How well do first-principles methods describe matlockite-type BaClF?

C66
- calculated, HSE06+D3: 26.3 GPa
- calculated, HSE06: 21.8 GPa
- calculated, optB86b-vdW: 25.9 GPa
- calculated, SCAN: 25.5 GPa
- calculated, r2SCAN+rVV10: 27 GPa
- calculated, PBEsol: 24.3 GPa
- calculated, PBE0: 21.9 GPa
- calculated, LDA: 28.8 GPa
- calculated, MS2: 23.4 GPa
- calculated, vdW-DF3-opt2: 26.2 GPa
- calculated, HSEsol: 25.3 GPa
- calculated, PBE: 20.1 GPa
- calculated, vdW-DF-cx: 26.1 GPa
- calculated, r2SCAN: 24.4 GPa
- expt.: 23.8 GPa (sound velocities)

Density
- calculated, PBEsol: 4.664 g/cm³
- calculated, r2SCAN: 4.53 g/cm³
- calculated, vdW-DF-cx: 4.67 g/cm³
- calculated, PBE: 4.426 g/cm³
- calculated, HSE06: 4.5 g/cm³
- calculated, r2SCAN0: 4.57 g/cm³
- calculated, rev-vdW-DF2: 4.6 g/cm³
- calculated, r2SCAN+rVV10: 4.63 g/cm³
- calculated, PBE0: 4.5 g/cm³
- expt.: 4.51 g/cm³ (tetragonal, 291 K)

Melting point
- calculated, r2SCAN: 1164 K
- expt.: 1281 K (PbFCl type)

C33
- calculated, revPBE+D3: 62.5 GPa
- calculated, r2SCAN0: 66.8 GPa
- calculated, PBE0: 61.4 GPa
- calculated, PBE+D3: 65.2 GPa
- calculated, vdW-DF2: 61.6 GPa
- calculated, HSE06: 61.2 GPa
- calculated, RPBE: 45.4 GPa
- calculated, PBEsol: 67.47 GPa
- calculated, LDA: 77.1 GPa
- calculated, r2SCAN: 65.1 GPa
- calculated, PBE: 57.79 GPa
- calculated, BLYP: 51.9 GPa
- calculated, HSE06+D3: 70.6 GPa
- calculated, HSEsol: 69.3 GPa
- expt.: 65.6 GPa (sound velocities)

C11
- calculated, HSE06: 72.3 GPa
- calculated, vdW-DF-cx: 76.8 GPa
- calculated, HSEsol: 80.6 GPa
- calculated, optB88-vdW: 77.1 GPa
- calculated, AM05: 70.9 GPa
- calculated, PBE0: 72.5 GPa
- calculated, LDA: 88.5 GPa
- calculated, r2SCAN: 77 GPa
- calculated, SevenNet-l3i5 (machine-learned potential): 64.39 GPa
- calculated, rVV10: 77.8 GPa
- calculated, PBE: 67.86 GPa
- calculated, PBEsol: 77.48 GPa
- calculated, r2SCAN+rVV10: 81.3 GPa
- calculated, r2SCAN+D3: 79.5 GPa
- expt.: 71.9 GPa (sound velocities)

Volume
- calculated, vdW-DF3-opt2: 22.87 Å³/atom
- calculated, PBE: 23.98 Å³/atom
- calculated, AFQMC on the volume (with the RPA's size correction and r2SCAN+rVV10's curve): 22.93 Å³/atom
- calculated, revPBE+D3: 23.64 Å³/atom
- calculated, PBEsol: 22.75 Å³/atom
- calculated, BEEF-vdW: 24.7 Å³/atom
- calculated, WC: 22.8 Å³/atom
- calculated, r2SCAN0: 23.22 Å³/atom
- calculated, PET-OMAD-S+D3(BJ) (machine-learned potential): 21.95 Å³/atom
- calculated, PBE0: 23.57 Å³/atom
- calculated, LDA: 21.74 Å³/atom
- calculated, HSE12s: 23.34 Å³/atom
- calculated, r2SCAN: 23.41 Å³/atom
- calculated, HSE06: 23.59 Å³/atom
- expt.: 23.56 Å³/atom (diffraction)
- expt.: 23.25 Å³/atom (diffraction)

C44
- calculated, PBE: 18.11 GPa
- calculated, optB88-vdW: 20.7 GPa
- calculated, PBEsol: 20.12 GPa
- calculated, HSE06: 19.6 GPa
- calculated, vdW-DF-cx: 21.1 GPa
- calculated, SevenNet-l3i5 (machine-learned potential): 15.03 GPa
- calculated, r2SCAN: 21.1 GPa
- calculated, LDA: 22.5 GPa
- calculated, SCAN: 23 GPa
- calculated, revPBE: 15.7 GPa
- calculated, MS2: 20.3 GPa
- calculated, LAK: 21.8 GPa
- calculated, PET-OMAD-S (machine-learned potential): 19.11 GPa
- calculated, PBE0: 19.7 GPa
- expt.: 20.4 GPa (sound velocities)

Lattice constant a
- calculated, revPBE: 4.497 Å
- calculated, rev-vdW-DF2: 4.377 Å
- calculated, MS2: 4.401 Å
- calculated, HSE06: 4.411 Å
- calculated, rVV10: 4.398 Å
- calculated, RPBE: 4.521 Å
- calculated, optB88-vdW: 4.383 Å
- calculated, LDA: 4.282 Å
- calculated, PBE0: 4.412 Å
- calculated, PBE: 4.431 Å
- calculated, SCAN: 4.392 Å
- calculated, r2SCANh: 4.401 Å
- calculated, r2SCAN: 4.4 Å
- calculated, PBEsol: 4.359 Å
- expt.: 4.39 Å (E0_1 type)
- expt.: 4.391 Å (PbFCl type)
- expt.: 4.394 Å (PbFCl type)

Lattice constant c
- calculated, r2SCAN+D3: 7.209 Å
- calculated, rVV10: 7.264 Å
- calculated, PBE: 7.328 Å
- calculated, revPBE: 7.453 Å
- calculated, PBEsol: 7.188 Å
- calculated, vdW-DF-cx: 7.193 Å
- calculated, vdW-DF2: 7.423 Å
- calculated, revPBE+D3: 7.303 Å
- calculated, LDA: 7.042 Å
- calculated, PBE0: 7.266 Å
- calculated, r2SCAN: 7.229 Å
- calculated, HSE06: 7.272 Å
- calculated, MS2: 7.217 Å
- calculated, PBE+D3: 7.255 Å
- expt.: 7.248 Å (diffraction)